- K₂CaZnF₆ (space group P4/mmm, no. 123): PET-MAD-S 1.6 (machine-learned potential) cell volume per atom 15 A^3/atom
- Pt₂InSb (space group Pmn2₁, no. 31): rev-vdW-DF2 E_form -0.3 eV per atom
- Zn₄SnSiO₈ (space group C2/m, no. 12), fixed Cd₄SnSiO₈ cell: PBEsol average nearest-neighbor distance 1.971 Å, d_avg (Zn site to first-shell neighbours) 2.215 Å
- SnCdSe₂ (space group R3m, no. 160), fixed PbCdSe₂ cell: HSE06@PBE theoretical direct band gap 1.748 eV
- ordered ZnS₀.₇₅Se₀.₂₅ (space group P3m1, no. 156), +1% (112̄0) biaxial strain: Stillinger-Weber (force field) strain-induced change in total energy 1.502 meV atom⁻¹, ⟨σ∥⟩ (tension positive) 1.104 GPa
- WMo2S4TeSe, sheet, +3% biaxial strain in its plane: PBE0@PBE (remark: doubtful) electron affinity (EA) 3.4 eV
- MoSeTe (space group R3m, no. 160): rVV10 cell volume per atom 24 A^3/atom
- RhTe2 (space group Pnnm), +0.5% uniaxial strain along [010]: PBEsol (remark: doubtful: the average over energy may be far from the value at the Fermi level itself, and can even change the other way) density of states within about 0.2 eV of the Fermi energy 0.732 states/eV per atom
- Bi₃SbTe₆ (space group R3m, no. 160), -3% (0001) biaxial strain: HSEsol theoretical VBM–CBM gap 0.3 eV
- MnFe₆Co (space group P4/mmm, no. 123): PBE lowest Γ-point phonon frequency excluding acoustic modes (imaginary reported as negative) 174.7 cm^-1
- WCrO₄ (space group P4̄2₁m, no. 113): PBEsol largest atomic spin magnetic moment 1.327 μ_B
- WMoS4 (space group P-6m2), +1.5% biaxial strain in the (0001) plane: PBE+D3(BJ) theoretical direct band gap 1.379 eV [expt.: unstrained WMoS4 (alloy, P63/mmc): smallest direct gap = 1.92 eV (80 K, reflectance)]
- Ga₂Al₂N₃As (space group Cm, no. 8), +2% (010) biaxial strain: PBEsol density of states within about 0.2 eV of the Fermi energy 0.079 states/eV per atom
- Ru₂Rh (space group C2/c, no. 15), [001] axis strained uniaxially by +1.2%: PET-OMat-S (machine-learned potential) cell volume per atom 14 A^3/atom
- Ca3In2As4 (space group Pnnm): PBE0@PBE theoretical VBM–CBM gap 1.4 eV
- CdHg₃S₃Se (space group Amm2, no. 38): PBE E_form -0.3 eV per atom
- InBSb₂ (space group P4̄m2, no. 115), -2% (001) biaxial strain: PET-OMAD-S (machine-learned potential) cell volume per atom 25 A^3/atom
- CsCl-type MgAg, -1.5% (001) biaxial strain: PBEsol density of states within about 0.2 eV of the Fermi energy 0.282 states/eV per atom, Fermi velocity averaged over the Fermi surface 12.60 10⁵ m/s
- sodium ferrite (space group R3̄m, no. 166), [0001] axis strained uniaxially by +1.6%: HSE03 (remark: doubtful: the run may have ended in a false, metastable or unconverged electronic or spin state) largest atomic spin magnetic moment 0.912 μ_B [expt.: unstrained NaFeO2 (β, Pna21): ordered moment = 4.2 μB (for Fe, 290 K)]
- ZrN (space group P63/mmc): PET-OMAD-S (machine-learned potential) lowest Γ-point phonon frequency excluding acoustic modes (imaginary reported as negative) 174.4 cm^-1
- TiMoS4 (space group Pm), on the lattice of WMoS4: PBE+D3(BJ) theoretical VBM–CBM gap 0.0 eV
- ordered Hf₀.₅Zr₀.₅O₂ (space group P4̄m2, no. 115): r2SCAN E_form -3.8 eV per atom
- HfTa₂C₃ (space group Immm, no. 71), +2.25% (001) biaxial strain: PBEsol density of states within about 0.2 eV of the Fermi energy 0.270 states/eV per atom, strain-induced change in total energy 22.93 meV atom⁻¹, ⟨σ∥⟩ (tension positive) 13.85 GPa
- Ge₃P₄ (space group P6₃/m, no. 176): PBE (remark: doubtful) E_form 0.2 eV per atom